Calculated properties

At the HSE06 level, Sr₂CuPbTe₄ [P2/m, monoclinic] shows a calculated band gap of 0.00 eV. At the HSE03+SOC level, Ra₂YMoO₆ [Fm-3m, cubic] (+1.5% biaxial strain in the (001) plane, other dimensions held) shows a calculated band gap of 0.00 eV. According to HISS, Ba₂Sc₂P₂C [I4/mmm, tetragonal] (on the lattice of Ba2Sc2P2O) has a calculated band gap of 0.00 eV. According to AK13, alpha-Bi2SeO5 [Aem2] has a calculated band gap of 3.87 eV. At the PBEsol level, BaC₂ [C2/c, monoclinic] shows a calculated band gap of 2.03 eV. At the GFN1-xTB (tight binding) level, Si₃C₂Ge [I-4m2, tetragonal] (+3% biaxial strain in the (100) plane, other dimensions held) shows a calculated band gap of 0.00 eV. At the DD-PBE0 level, BaV₂As₂O₁₁ [R-3m, rhombohedral] (on the lattice of BaTa2As2O11) shows a calculated band gap of 1.66 eV. According to revTPSS, Cd₂SnGeP₄ [I-4, tetragonal] has a calculated band gap of 0.76 eV. At the LDA+SOC level, Hf₂Pb [I4/mmm, tetragonal] shows a calculated band gap of 0.00 eV. At the optPBE-vdW level, Zr₄PtCu [Cmmm, orthorhombic] shows a calculated band gap of 0.00 eV. At the evGW0@r2SCAN level, Pb2Ge3SeTe4 [Imm2] shows a calculated band gap of 0.63 eV. At the HISS level, TiPt₈ [I4/mmm, tetragonal] shows a calculated band gap of 0.00 eV. According to M11-L, Cu₂CrS₄ [I-42m, tetragonal] (at 8 GPa) has a calculated band gap of 0.56 eV. According to HSE06, IrTaO₄ [I4₁md, tetragonal] has a calculated band gap of 2.51 eV. At the HSE06+D3(BJ) level, InSbSeTe₂ [C2/m, monoclinic] (+3% uniaxial strain along [010], other dimensions held) shows a calculated band gap of 0.20 eV. At the CAM-B3LYP level, SrSn₃Se₄ [Cmmm, orthorhombic] shows a calculated band gap of 2.55 eV. According to MN15-L, ZrIrBi [F-43m, cubic] has a calculated band gap of 0.72 eV. According to r2SCAN, GaInS₂ [R3m, rhombohedral] (remark: doubtful: so small a gap may close between the k-points) has a calculated band gap of 0.05 eV. At the PBEsol level, La₂Fe₂Al₂C [C2/m, monoclinic] (-0.8% biaxial strain in the (001) plane) shows a calculated band gap of 0.00 eV. At the GLLB-SC level, HfPt₃S₈ [P-3m1, trigonal] shows a calculated band gap of 0.92 eV. According to HSE06, beta-Sn (+1.2% biaxial strain in the (100) plane) has a calculated band gap of 0.00 eV. When unstrained Sn (I41/amd) is measured, the band gap is 0 eV (a metal, no gap). According to HSE06, TaVGe [I4/mmm, tetragonal] has a calculated band gap of 0.00 eV. According to LDA, InAl₄P₅ [R3m, rhombohedral] (at 4.5 GPa) has a calculated band gap of 0.86 eV. At the HSE06 level, RbAu [P-6m2, hexagonal] (on the lattice of CsAu) shows a calculated band gap of 2.28 eV. At the PBEsol+DMFT level, TiAg₂ [P6/mmm, hexagonal] shows a calculated band gap of 0.00 eV. At the HSE06 level, NbAgIn₂ [P4/mmm, tetragonal] shows a calculated band gap of 0.00 eV. At the DD-PBE0 level, rock-salt SrO [Fm-3m] (-0.5% uniaxial strain along [110]) shows a calculated band gap of 5.54 eV. In experiments on unstrained SrO (rocksalt, Fm-3m), the band gap is 6.1 eV (powder, O K-edge XES and XAS). According to r2SCAN, HfPdZn4 [P4/mmm] has a calculated band gap of 0.00 eV. At the B1WC level, monoclinic InSe shows a calculated band gap of 1.71 eV. In the lab, InSe (phase not stated) shows a band gap of 1.27 eV (single crystal, n-type, long-wavelength photoresponse cut-off, photocurrent spectrum cut-off). According to r2SCAN, Pd₄AuIn [C2/m, monoclinic] has a calculated band gap of 0.00 eV. According to LDA, FeAu5 [Cmmm] (on the lattice of PdAu5) has a calculated band gap of 0.00 eV. According to HSE06, RbTlInNbTe₄ [I222, orthorhombic] (on the lattice of CsTlInNbTe4) has a calculated band gap of 1.74 eV.